Calculated properties

[r²SCAN] TiRu3O8 (space group Immm): volume = 10.6 Å³/atom
[HSE] Ag2O (space group Fd-3m): volume = 36.0 Å³/atom; vs observed: Ag2O (Pn-3m): volume 17.50 Å³/atom (diffraction)
[r2SCAN+rVV10] Sn2OS3 (space group P2_1/m): volume = 21.4 Å³/atom
[r²SCAN] Ru3ReSi4 (space group R3): volume = 13.2 Å³/atom
[r2SCAN+rVV10] ScSbF6 (space group C2): volume = 16.1 Å³/atom
[r²SCAN] Mo2VN3 (space group P2_1/m), without spin polarization: volume = 9.5 Å³/atom
[r2SCAN+rVV10] ScLaC2 (space group C2/m): volume = 17.3 Å³/atom
[r²SCAN] Ni3SrB3 (space group C2/m): volume = 13.0 Å³/atom